ordered Sn0.5Ge0.5O (P4/nmm), ε_biax = +1.5% in the (001) plane
functional: r2SCAN+rVV10
out-of-plane strain ε⊥ for the (001) orientation: -0.777 %

Ru3Ni (Immm), at 3 GPa
functional: DFT (PBEsol)
d_max from Ni to its first coordination shell: 2.742 Å
relative volume change: -0.972 %

VIr3 intermetallic (I4/mmm)
functional: r2SCAN meta-GGA
atomic volume: 13.9 Å3/atom
expt.: VIr3 (Pm-3m): volume 13.83 Å³/atom (diffraction)

CoAuCu2Sn4 (P2/m), -1% biaxial strain in the (001) plane
functional: MACE-MPA-0 (machine-learned potential)
E_strain: 1.474 meV per atom
mean biaxial stress (tension positive): -1.197 GPa

copper sulphate (F-43m)
functional: DFT (PBE)
ΔHf: -0.90 eV per atom
expt.: CuSO4 (Pnma): formation enthalpy -184 kcal/mol, or -1.3298 eV/atom (298 K, anhydrous crystalline)

Sn2Hf2SeS7 (P1), ε_biax = +1.5% in the (001) plane
functional: DFT (PBE)
remark: doubtful: the gap is so narrow that the bands may be inverted
me*: 0.45 m₀

cubic strontium tin oxide (Pm-3m)
functional: rev-vdW-DF2
Poisson's ratio (Hill): 0.225
longitudinal wave velocity of the polycrystalline aggregate: 6.488 km s⁻¹
transverse elastic wave velocity in the polycrystal: 3.864 km s⁻¹
Debye characteristic temperature from elastic data: 528.4 K

indium monophosphide, uniaxial strain ε = +2.4% along [001]
functional: GFN1-xTB (tight binding)
remark: without LO-TO splitting
highest Γ-point phonon frequency: 331 cm-1
expt.: InP (F-43m): highest zone-centre phonon 304 cm⁻¹ (at room temperature, by Raman scattering, on a single crystal)

HfWO5 (hafnium tungsten oxide) (Pmn2_1)
functional: PBE0@PBE
calculated minimum vertical band gap: 3.256 eV

SnSi7 (Amm2), -1% biaxial strain in the (001) plane
functional: CHGNet 0.3.0 (machine-learned potential)
E_strain: 0.802 meV per atom
mean biaxial stress (tension positive): -0.581 GPa

ReMo2S3Se3, 2D slab
functional: DFT (PBE)
DOS near EF (about ±0.2 eV): 0.442 states/eV per atom

ordered Cd0.2Zn0.8S (I-4m2), using the CdZn4Se5 cell parameters
functional: DFT (PBEsol)
average distance from each atom to its closest neighbor: 2.464 Å
average of the 4 shortest interatomic distances from the S site: 2.482 Å

Al2B2N3Sb (Amm2), at 16 GPa
functional: DFT (PBE)
DOS near EF (about ±0.2 eV): 0.166 states/eV per atom

zirconium disulphide, 2D slab, using the SnS2 cell parameters
functional: DFT (PBEsol)
EA: 5.32 eV

Sr2TiSnO6 (P4/mmm)
functional: DFT (PBEsol)
ΔHf: -2.75 eV per atom

SnSiO4 (R-3m)
functional: rigid-ion Morse (force field)
B0: 92 GPa

HfCrN2 (hafnium chromium nitride) (P-3m1)
functional: DFT (PBEsol)
ΔHf: -0.96 eV per atom

Mo3Ni2Si10 (molybdenum nickel silicide) (I4/mmm)
functional: PET-OMat-S (machine-learned potential)
VRH shear modulus G: 96.77 GPa
Hill-averaged Young's modulus: 242.2 GPa
elastic stiffness c11: 253.1 GPa
elastic stiffness c12: 117.4 GPa
elastic stiffness c13: 102.9 GPa
elastic stiffness c33: 310.0 GPa

PbSnBi2 intermetallic (R3m)
functional: PBE+D3(BJ)
atomic volume: 42.9 Å3/atom

Mn2OTe (Pmm2), using the Mn2OSe cell parameters
functional: DFT (PBEsol)
magnetization M: 0.00 μB per atom

zinc-blende ScN (F-43m)
functional: DFT (PBE)
remark: without LO-TO splitting
highest Γ-point phonon frequency: 483 cm-1
expt.: ScN (Fm-3m): highest zone-centre phonon 340.7 cm⁻¹ (film, spectroscopic ellipsometry)

HfMoN2 (P-3m1), +3% biaxial strain in the (0001) plane
functional: DFT (PBE)
out-of-plane strain ε⊥ for the (0001) orientation: -1.634 %

PbCu2GeS4 (I-4)
functional: LAK
remark: doubtful: it includes the strain energy of another functional's geometry
ΔHf: -0.46 eV per atom

WCrO6 (P21/m)
functional: DFT-LDA
hole conductivity effective mass (directional harmonic mean): 1.682 m₀

ordered Hf0.5Ti0.5O2 (P2_12_12), ε_biax = -2% in the (001) plane
functional: DFT (PBE)
hole conductivity effective mass (directional harmonic mean): 1.211 m₀
mean biaxial stress (tension positive): -6.609 GPa

In3GaAl2N6 (indium gallium aluminum nitride) (Cm), ε_biax = -1% in the (100) plane
functional: DFT (PBE)
atomic volume: 13.2 Å3/atom

Fe3CoNi2 intermetallic (C2/m)
functional: SevenNet-0 (machine-learned potential)
remark: without LO-TO splitting
highest Γ-point phonon frequency: 268 cm-1

SnSrTi2O6 (P4mm)
functional: DFT (PBE)
hole conductivity effective mass (directional harmonic mean): 0.690 m₀

Cd3SnSe2Te2 (P4mm)
functional: rev-vdW-DF2
DOS near EF (about ±0.2 eV): 0.250 states/eV per atom

HfWN2 (P-6m2), +2.4% uniaxial strain along [0001]
functional: DFT (PBEsol)
average strain perpendicular to the loading direction: -0.469 %

ordered Hf0.25Zr0.75Se2 (P-3m1), ε_biax = +0.8% in the (0001) plane
functional: HSE06+D3(BJ)-ATM
remark: doubtful: the step to a band edge, which was taken from another method's bands, may not hold here
calculated minimum vertical band gap: 0.870 eV

Cu4In3AlO8 (copper indium aluminum oxide) (C2/m), ε_biax = -0.75% in the (001) plane
functional: DFT (PBEsol)
remark: doubtful
hole conductivity effective mass (directional harmonic mean): 3.522 m₀